Calculations on Zr$_2$ZnAl (space group Pmmm, orthorhombic) with DFT (LDA) yield a density of states within about 0.2 eV of the Fermi level of 0.672 states/eV per atom and a mean Fermi velocity of 3.762 10⁵ m/s. Calculations on ordered Cs$_{0.6}$Li$_{0.4}$I (space group Imm2, orthorhombic) with DFT (LDA) (remark: doubtful: it includes the strain energy of another functional's geometry) yield a formation energy of -1.68 eV/atom. Calculations on RbLaSe$_2$ (space group R$\bar{3}$m, rhombohedral) with DFT-PBEsol yield a volume of 33.0 Å³/atom. Experimentally, it has a volume of 33.60 Å³/atom (153 K, diffraction). With DFT-r2SCAN, we obtain for Rb$_2$AgAlCl$_6$ (space group Fm$\bar{3}$m, cubic) a static dielectric constant of 8.8. Calculations on Sc$_3$InO$_6$ (space group P$\bar{3}$m1, trigonal) with DFT-PBEsol yield an elastic constant C13 of 101.2 GPa, an elastic constant C33 of 246.5 GPa, an elastic constant C44 of 70.59 GPa, a Poisson's ratio (Hill average) of 0.332, a longitudinal speed of sound in a polycrystal of 7.427 km/s and a transverse speed of sound in a polycrystal of 3.727 km/s. Calculations on HfTiRuN$_3$ (space group I4mm, tetragonal) with MACE-MPA-0 (machine-learned potential) (remark: without LO-TO splitting) yield a highest zone-center phonon frequency of 470 cm-1. Calculations on In$_2$S$_2$Se (space group Cc, monoclinic) with DFT-PBEsol (remark: doubtful) yield a mean electronic relative permittivity of 6.821 and a long-wavelength refractive index (mean over directions) of 2.612. With MACE-MPA-0 (machine-learned potential), we obtain for ordered AgCl$_{0.75}$Br$_{0.25}$ (space group I$\bar{4}$2m, tetragonal) (under uniaxial strain of -0.75% in the [001] direction) a volume of 29.0 Å³/atom. With DFT-PBEsol, we obtain for CuAlS$_2$ (space group P6$_3$/mmc, hexagonal) a static dielectric constant of 9.9. When CuAlS2 (I-42d) is measured, the static permittivity is 7. With DFT-HSE06, we obtain for Ba2HfTaO6 (space group Fm-3m) (remark: without LO-TO splitting) a highest zone-center phonon frequency of 779 cm-1. With DFT-PBEsol, we obtain for Ca$_2$BiIO$_6$ (space group R3, rhombohedral) an elastic constant C13 of 49.76 GPa, an elastic constant C33 of 90.64 GPa, an elastic constant C44 of 30.29 GPa, a Poisson's ratio (Hill average) of 0.322, a longitudinal speed of sound in a polycrystal of 4.620 km/s and a transverse speed of sound in a polycrystal of 2.366 km/s. With DFT-r2SCAN, we obtain for CoPt$_8$ (space group I4/mmm, tetragonal) a bulk modulus of 259 GPa. With SevenNet-l3i5 (machine-learned potential), we obtain for Ni$_4$AuCuSn$_2$ (space group Amm2, orthorhombic) a volume of 14.2 Å³/atom. Calculations on Ag3AuS2 (space group R32) with DFT-r2SCAN yield a lattice constant a of 7.599 Å, a lattice constant c of 8.552 Å, a density of 6.810 g/cm³ and a mean distance to the nearest neighbour of 2.351 Å. Measurements on Ag3AuS2 (uytenbogaardtite, R-3c) find a density of 8.45 g/cm³ (calculated from cell, X-ray). With DFT-HSE06, we obtain for Li$_2$PbGeTeS$_2$Se (space group Cm, monoclinic) a calculated band gap of 2.19 eV. With DFT-HSE06, we obtain for Al$_3$BN$_2$As$_2$ (space group P3m1, trigonal) a lowest optical phonon at the zone centre (negative if imaginary) of 64.01 cm⁻¹.